First-principles data

Within r2SCAN+rVV10, Cs4Sn3I2Br10 in C2/m (gap: HSE06, wavelength: 1550, thickness: 500) is found to have a theoretical Kane energy of the transition across the least direct gap of 0.42 eV. Within r²SCAN, intermetallic LaAgAu in Pnma is found to have a formation energy of -0.64 eV per atom. the gadolinium molybdenum boride GdMoB3 in P2_1/m was studied in GGA-PBE, where its net magnetic moment equals 0.00 μB per atom. intermetallic Pd2PtAg in R-3m was studied in r²SCAN, where its density equals 13.83 g/cm³, its energy above competing phases equals 23 meV/atom, its cohesive energy equals 4.22 eV/atom and its states at Fermi level equals 0.99 per eV per atom. Within HSE, cubic Rb3Bi is found to have a theoretical band gap of 0.55 eV. Within an optimally tuned hybrid (PBE-based, with a spin-orbit correction), the potassium calcium yttrium selenide K3Ca2Y3Se8 in Pm is found to have a theoretical excess of the least direct gap over the band gap, by the optimally tuned hybrid of 0.00 eV. GeNBr in Pca21 was studied in HSE, where its theoretical least direct gap equals 3.96 eV. potassium pyrocarbonate in Imm2 was studied in HSE, where its theoretical least direct gap equals 6.54 eV. Within r2SCAN+U, K2LiCrF6 in P4/mmm is found to have a net magnetic moment of 0.00 μB per atom. Al2V2O(BO3)3 in P321 was studied in GGA-PBE, where its largest atomic moment equals 1.89 μB, its magnetisation equals 0.31 T, its size of the spin polarisation at Fermi level equals 100 % and its lead of parallel spins over the best other order equals 0.0 meV per magnetic atom. Within r²SCAN, the rubidium bismuth bromide Rb3Bi2Br9 in R3 is found to have a density of 3.97 g/cm³, an energy above competing phases of 43 meV/atom and a cohesive energy of 2.69 eV/atom. In experiments on Rb3Bi2Br9 (phase not stated), the density is 4.51 g/cm³ (single crystal). CoICl in Cc was studied in r2SCAN+U, where its volume equals 34.0 Å³ per atom. Within r²SCAN, intermetallic YCd3 in Fm-3m is found to have a shear modulus of 26 GPa and a Young's modulus of 68 GPa. CsBrCl2 in R-3m was studied in r2SCAN+rVV10, where its formation energy equals -1.34 eV per atom. Within r²SCAN, KBaPO4 in Pnma is found to have a density of 4.13 g/cm³, an energy above competing phases of -33 meV/atom and a cohesive energy of 5.41 eV/atom. Experimentally, KBaPO4 (Pnma) has a density of 4.14 g/cm³ (Eu-doped). Within r2SCAN+U+rVV10, Cr(OH)Cl2·H2O in Cm is found to have a formation energy of -1.31 eV per atom. Within r²SCAN, TcAlSi in Fdd2 is found to have a net magnetic moment of 0.00 μB per atom. Within GGA-PBE, the praseodymium iridium boride PrIr2B2 in Fddd is found to have a volume of 15.3 Å³ per atom. Within r2SCAN+rVV10, BaAu2 in Fm-3m is found to have a volume of 34.6 Å³ per atom. In experiments on BaAu2 (P6/mmm), the volume is 27.44 Å³/atom (diffraction). Within r²SCAN, cubic zinc cyanide in P-43m is found to have a volume of 20.4 Å³ per atom. H2OI3Cl in P2_1 was studied in PBE+D3, where its volume equals 26.8 Å³ per atom. the iridium vanadium oxide IrVO4 in Pc was studied in r²SCAN, where its density equals 8.36 g/cm³, its energy above competing phases equals 14 meV/atom and its cohesive energy equals 5.65 eV/atom. EuAc3O4S2 in P3m1 was studied in r²SCAN (remark: the magnetic order is undecided), where its largest atomic moment equals 6.04 μB, its magnetisation equals 0.33 T and its lead of parallel spins over the best other order equals 0.0 meV per magnetic atom. the sodium thulium oxide NaTmO2 in R-3m was studied in r²SCAN, where its volume equals 13.1 Å³ per atom.